{"formula": "Mg2Pd3Au3", "sg": "Pmm2", "case": "1 + 1 superlattice", "xc": "PET-OMat-S (machine-learned potential)", "G_Hill [GPa]": 34.15, "isotropic Young's modulus in the Voigt–Reuss–Hill (VRH) scheme [GPa]": 93.44, "highest phonon frequency at q = 0 for the cell used in the calculation [cm^-1]": 236.9, "Hill-averaged Poisson ratio": 0.368, "polycrystalline P-wave velocity [km s⁻¹]": 3.708, "polycrystalline shear wave velocity [km s⁻¹]": 1.693}
{"formula": "tetragonal intermetallic NbFeNi₂", "sg": "P4/mmm, tetragonal", "xc": "OFR2", "remark": "doubtful: it includes the strain energy of another functional's geometry", "enthalpy of formation [eV/atom]": -0.2}
{"formula": "Hf2TaWSi2", "sg": "P21/m", "case": "4 + 4 superlattice", "xc": "PET-OMat-S (machine-learned potential)", "bulk modulus B_0 [GPa]": 181}
{"formula": "orthorhombic niobium vanadium molybdenum boride (NbVMo₂B₄)", "sg": "Amm2, orthorhombic", "xc": "GGA-PBEsol", "mean atomic volume [Å³ per atom]": 10}
{"formula": "monoclinic intermetallic CuPtAl₃", "sg": "P2/m, monoclinic", "case": "1 + 1 superlattice", "xc": "GGA-PBEsol", "density of states within about 0.4 eV of the Fermi energy [states/eV per atom]": 0.205, "G_Hill [GPa]": 76.19, "isotropic Young's modulus in the Voigt–Reuss–Hill (VRH) scheme [GPa]": 193.3, "Hill-averaged Poisson ratio": 0.269, "polycrystalline P-wave velocity [km s⁻¹]": 5.716, "polycrystalline shear wave velocity [km s⁻¹]": 3.214}
{"formula": "Ta2Zr2In2AlGa", "sg": "P4mm", "case": "2 + 2 superlattice", "xc": "r²SCAN", "remark": "doubtful: differences from other cells or methods may come from unequal k-meshes, smearings or other settings", "density of states within about 0.4 eV of the Fermi energy [states/eV per atom]": 0.421}
{"formula": "monoclinic Cd₂In₂BiSbSe₂", "sg": "Pm, monoclinic", "case": "1 + 1 superlattice", "xc": "MVS", "directional harmonic mean hole mass ⟨1/m_h*⟩⁻¹ [mₑ]": 0.154}
{"formula": "trigonal intermetallic AlAg", "sg": "P-3m1, trigonal", "case": "2 + 2 superlattice", "xc": "HSE", "bulk modulus B_0 [GPa]": 86}
{"formula": "monoclinic Sr₂CaMgCd₂Sb₂As₂", "sg": "Cm, monoclinic", "xc": "HLE16", "directional harmonic mean hole mass ⟨1/m_h*⟩⁻¹ [mₑ]": 0.260}
{"formula": "Nd2CdHg", "sg": "P4/mmm", "case": "1 + 1 superlattice", "xc": "HSE", "calculated bandgap [eV]": 0.0}
{"formula": "NbAs2", "sg": "C2/m", "xc": "r²SCAN", "enthalpy of formation [eV/atom]": -0.6}
{"formula": "Ga4P2AsSb", "sg": "I-4", "xc": "HSE", "enthalpy of formation [eV/atom]": -0.4}
{"formula": "trigonal scandium aluminum telluride (ScAlTe₂)", "sg": "P-3m1, trigonal", "case": "4 + 4 superlattice", "xc": "r²SCAN", "mean atomic volume [Å³ per atom]": 26}
{"formula": "tetragonal hafnium niobium nitride (HfNb₂N)", "sg": "P4/nmm, tetragonal", "xc": "PBEsol+DMFT", "max. long-lived d moment (PM state) [μ_B]": 0.189, "maximum equal-time d-shell moment [μ_B]": 1.739, "mass enhancement m*/m": 1.105}
{"formula": "rhombohedral scandium tantalum niobium nitride (Sc₂TaNbN₄)", "sg": "R3m, rhombohedral", "case": "1 + 1 superlattice", "xc": "GGA-PBEsol", "density of states within about 0.4 eV of the Fermi energy [states/eV per atom]": 0.100}
{"formula": "tetragonal intermetallic TiTaBi", "sg": "P4/nmm, tetragonal", "xc": "GGA-PBEsol", "remark": "doubtful: the average over energy may be far from the value at the Fermi level itself, and can even change the other way", "density of states within about 0.4 eV of the Fermi energy [states/eV per atom]": 0.710}
{"formula": "orthorhombic palladium silicide (Pd₄Si)", "sg": "Cmmm, orthorhombic", "xc": "GGA-PBEsol", "optical reflectivity at a wavelength of 589 nm [%]": 55.28, "real part of the complex refractive index at 589 nm": 2.698, "extinction coefficient at 589 nm": 3.233, "extinction coefficient at 193 nm": 1.544}
{"formula": "tetragonal intermetallic RhAuCd₂In₂", "sg": "P4mm, tetragonal", "case": "1 + 1 superlattice", "xc": "r²SCAN-L", "enthalpy of formation [eV/atom]": -0.2}
{"formula": "rhombohedral intermetallic V₃Cr₃Au₂", "sg": "R-3, rhombohedral", "case": "2 + 2 superlattice", "xc": "SevenNet-0 (machine-learned potential)", "G_Hill [GPa]": 34.14, "isotropic Young's modulus in the Voigt–Reuss–Hill (VRH) scheme [GPa]": 96.25, "Hill-averaged Poisson ratio": 0.410, "polycrystalline P-wave velocity [km s⁻¹]": 4.624, "polycrystalline shear wave velocity [km s⁻¹]": 1.808, "θ_D^el [K]": 253.3}
{"formula": "BiInAsP", "sg": "R3m", "case": "2 + 2 superlattice", "xc": "r²SCAN", "density of states within about 0.4 eV of the Fermi energy [states/eV per atom]": 0.375}
{"formula": "tetragonal niobium arsenide (NbAs)", "sg": "I4₁md, tetragonal", "experimental value": "bulk modulus 179.6 GPa (tetragonal, powder, 300 K, high-pressure XRD)", "xc": "r²SCAN", "bulk modulus B_0 [GPa]": 171}
{"formula": "Y2CSe", "sg": "R3m", "xc": "PET-OMat-S+D3(BJ) (machine-learned potential)", "bulk modulus B_0 [GPa]": 98}
{"formula": "MnCuCo4Sn2", "sg": "P4/mmm", "case": "1 + 1 superlattice", "xc": "LDA", "density of states within about 0.4 eV of the Fermi energy [states/eV per atom]": 1.038, "spin polarization near E_F [%]": 4.82, "largest local spin magnetic moment μ_spin [μ_B]": 2.656}
{"formula": "AsTe", "sg": "Fm-3m", "xc": "GGA-PBEsol", "enthalpy of formation [eV/atom]": 0.1}